{"formula": "Ge3C", "sg": "Pmn21", "xc": "DFT (PBE)", "remark": "without LO-TO splitting", "ω_max(Γ) [cm^-1]": 606}
{"formula": "Li2ClF", "sg": "P4/mmm", "xc": "DFT (PBEsol)", "cell volume per atom [Å^3/atom]": 12.7}
{"formula": "Al2NP", "sg": "P3m1, no. 156", "case": "under biaxial strain of -2.25% in the (10-10) plane, other dimensions fixed", "xc": "MACE-MPA-0 (machine-learned potential)", "remark": "without LO-TO splitting", "ω_max(Γ) [cm^-1]": 683}
{"formula": "TcWO6", "sg": "P4/mmm, no. 123", "xc": "DFT (PBEsol)", "E_f [eV/atom]": -1.83}
{"formula": "zinc blende CdS", "sg": "F-43m, no. 216", "case": "external pressure of 4 GPa", "xc": "HSE06 hybrid DFT", "computed energy gap [eV]": 2.33, "observed": "CdS (zincblende, F-43m) at ambient pressure: band gap = 2.4 eV (300 K, direct)"}
{"formula": "Al5P2As2Sb", "sg": "Imm2, no. 44", "xc": "r2SCAN meta-GGA", "lowest optical-branch frequency at the BZ center (negative for an imaginary mode) [cm^-1]": 66.13}
{"formula": "PbMgCSe", "sg": "R3m, no. 160", "xc": "PBEsol+D3(BJ)", "mean density of states in a window of roughly ±0.2 eV centred on E_F [states/eV per atom]": 0.252, "average electron speed at the Fermi level [10⁵ m/s]": 2.672}
{"formula": "ZnCoOS", "sg": "P3m1, no. 156", "case": "(0001) plane strained biaxially by -2.4%", "xc": "MACE-MPA-0 (machine-learned potential)", "total energy per atom referenced to zero strain [meV/atom]": 6.435, "half-trace of the in-plane stress tensor (compression negative) [GPa]": -2.688}
{"formula": "Ag2CuSn", "sg": "Pmn21", "xc": "PBE+D3", "cell volume per atom [Å^3/atom]": 17.7}
{"formula": "MgO", "sg": "P4_2/mnm, no. 136", "case": "uniaxial [001] strain of -1%", "xc": "DFT (PBEsol)", "cell volume per atom [Å^3/atom]": 12.4, "observed": "unstrained MgO (Fm-3m): volume = 9.35 Å³/atom (300 K, diffraction)"}
{"formula": "Ti6ZrN7", "sg": "R-3m, no. 166", "case": "uniaxial [1-100] strain of +1.5%", "xc": "GFN1-xTB (tight binding)", "cell volume per atom [Å^3/atom]": 9.3}
{"formula": "ordered Sn0.5Si0.5C", "sg": "P3m1, no. 156", "case": "P3m1 chemical order, 38% hetero-pairs", "xc": "HSE06 hybrid DFT", "remark": "doubtful: it includes the strain energy of another functional's geometry", "energy relative to the P3m1 ordering with 25% unlike pairs [meV/atom]": -7.201}
{"formula": "Mo2W2S5Se3", "case": "sheet", "xc": "r2SCAN meta-GGA", "electron band mass [m_0]": 0.40}
{"formula": "ordered In0.75Ga0.25Se", "sg": "P3m1, no. 156", "case": "uniaxial [1-100] strain of +1.5%", "xc": "PBE+D3(BJ)", "total energy per atom referenced to zero strain [meV/atom]": 1.108, "uniaxial stress σ (positive in tension) [GPa]": 0.870}
{"formula": "Ni2AuSn", "sg": "P42/mmc", "xc": "MACE-MPA-0 (machine-learned potential)", "cell volume per atom [Å^3/atom]": 14.9}
{"formula": "Ti2SrBaO6", "sg": "Fm-3m, no. 225", "xc": "rVV10", "computed minimum vertical band gap [eV]": 1.767, "observed": "Ti2SrBaO6 (alloy, Pm-3m): smallest direct gap = 3.96 eV (film, optical transmittance)"}
{"formula": "ordered Mg0.5Zn0.5O", "sg": "C2, no. 5", "case": "+1.5% uniaxial deformation along [010], cell otherwise fixed", "xc": "DFT (PBEsol)", "total energy per atom referenced to zero strain [meV/atom]": 1.155, "uniaxial stress σ (positive in tension) [GPa]": 2.307}
{"formula": "AlGaInP3", "sg": "Imm2, no. 44", "case": "(001) plane strained biaxially by -1.5%", "xc": "PBE0@PBE", "computed minimum vertical band gap [eV]": 2.862}
{"formula": "Ru2ThGe2", "sg": "I4/mmm, no. 139", "xc": "DFT (PBEsol)", "lowest optical-branch frequency at the BZ center (negative for an imaginary mode) [cm^-1]": 89.35}
{"formula": "Hf2CoLiF11", "sg": "C2/m, no. 12", "xc": "r2SCAN meta-GGA", "largest single-site spin moment (m_max) [Bohr magnetons]": 2.790}
{"formula": "Ga4TeSeS2", "sg": "Pm, no. 6", "xc": "DFT (PBEsol)", "density [g cm⁻³]": 4.455, "nearest-neighbor distance averaged over all atoms [Å]": 2.377, "a [Å]": 5.814, "unit-cell edge length b [Å]": 3.820, "cell length c [Å]": 9.224, "angle between the a and c axes of the conventional cell [deg]": 91.04}
{"formula": "cubic NbSrO3", "xc": "DFT (PBEsol)", "mean density of states in a window of roughly ±0.2 eV centred on E_F [states/eV per atom]": 0.240}
{"formula": "Nb4Ti4Si5Ge3", "sg": "Pm, no. 6", "case": "uniaxial [100] strain of +1.5%", "xc": "DFT (PBEsol)", "mean density of states in a window of roughly ±0.4 eV centred on E_F [states/eV per atom]": 0.553, "total energy per atom referenced to zero strain [meV/atom]": 0.715, "uniaxial stress σ (positive in tension) [GPa]": 1.169}
{"formula": "Ga8P7As", "sg": "F-43m", "case": "+2.25% biaxial strain in the (111) plane, other dimensions held", "xc": "PET-OMat-S (machine-learned potential)", "total energy per atom referenced to zero strain [meV/atom]": 11.78, "half-trace of the in-plane stress tensor (compression negative) [GPa]": 3.742}